DFT results

| compound | space group | method | remark | result | measured |
|---|---|---|---|---|---|
| AlCo2Y2 | Immm | DFT-r2SCAN | - | maximum local magnetic moment 1.49 μB; magnetization 0.28 T; absolute DOS spin polarization at EF 19 %; magnetic energy difference ΔE = E_other − EFM (lowest-energy other order) 3 meV per magnetic atom | - |
| FeTiN2 | R-3m | r2SCAN+rVV10 | - | maximum local magnetic moment 3.49 μB; magnetization 0.00 T; absolute DOS spin polarization at EF 0.0 %; magnetic energy difference ΔE = E_other − EFM (lowest-energy other order) -39 meV per magnetic atom | - |
| Ag6CrGe6 | P-3m1 | DFT-PBE | - | maximum local magnetic moment 3.54 μB; magnetization 0.00 T; absolute DOS spin polarization at EF 0.0 %; magnetic energy difference ΔE = E_other − EFM (lowest-energy other order) -406 meV per magnetic atom | - |
| MnCr2O4 | Fd-3m | DFT-r2SCAN | - | maximum local magnetic moment 3.93 μB; magnetization 0.16 T; magnetic energy difference ΔE = E_other − EFM (lowest-energy other order) -45 meV per magnetic atom | saturation moment per atom = 0.176 μB |
| CuSc2 | I4/mmm | DFT-PBE | - | maximum local magnetic moment 0.10 μB; magnetization 0.07 T; absolute DOS spin polarization at EF 23 %; magnetic energy difference ΔE = E_other − EFM (lowest-energy other order) 1 meV per magnetic atom | - |
| RuMnLa2O6 | P2_1/c | DFT-r2SCAN | the magnetic order is undecided | maximum local magnetic moment 3.31 μB; magnetization 0.28 T; absolute DOS spin polarization at EF 100 %; magnetic energy difference ΔE = E_other − EFM (lowest-energy other order) -12 meV per magnetic atom | - |
| PtCo3O6 | R3 | DFT-r2SCAN | - | maximum local magnetic moment 2.71 μB; magnetization 0.83 T; magnetic energy difference ΔE = E_other − EFM (lowest-energy other order) 57.5 meV per magnetic atom | - |
| MnNiY2O6 | P2_1/c | DFT-PBE | - | maximum local magnetic moment 2.39 μB; magnetization 0.00 T; magnetic energy difference ΔE = E_other − EFM (lowest-energy other order) -15 meV per magnetic atom | ordered moment = 3.12 μB (for Mn, 10 K, neutron powder diffraction), saturation moment per atom = 0.485 μB (polycrystal, magnetisation at 5 K and 5 T) |
| MnTl4S3 | P3m1 | DFT-r2SCAN | - | maximum local magnetic moment 4.04 μB; magnetization 0.00 T; magnetic energy difference ΔE = E_other − EFM (lowest-energy other order) -72 meV per magnetic atom | - |
| Cr2GdGeAs | I4mm | DFT-r2SCAN | - | maximum local magnetic moment 7.07 μB; absolute DOS spin polarization at EF 8 % | - |
| NiEr2BaO5 | Immm | r2SCAN+U | 4f moments left out | maximum local magnetic moment 1.60 μB; magnetization 0.00 T; magnetic energy difference ΔE = E_other − EFM (lowest-energy other order) -60 meV per magnetic atom | ordered moment = 7.9 μB (for Er, 4 K, neutron powder diffraction) |
| Fe2CsF7 | Cmcm | r2SCAN+U | - | maximum local magnetic moment 4.07 μB; magnetization 0.00 T; magnetic energy difference ΔE = E_other − EFM (lowest-energy other order) -95 meV per magnetic atom | - |